- orthorhombic GeS (Pnma), sheet, 1 layer: rev-vdW-DF2 ionization potential 5.22 eV; vs measured: GeS (orthorhombic (GeS-type, Pnma)): ionisation energy 5.7 eV (photoemission)
- Pt1 S2 (001) (Pnnm, no. 58), 3.7-Å-thick slab: DFT-PBEsol ionization potential 4.79 eV
- Bi2 O2 S1 (101) (I4/mmm, no. 139), 3.6-Å-thick slab: PBE+D3(BJ) ionization potential 5.13 eV
- LuTlPI, sheet: AM05 (remark: doubtful) ionization potential 5.16 eV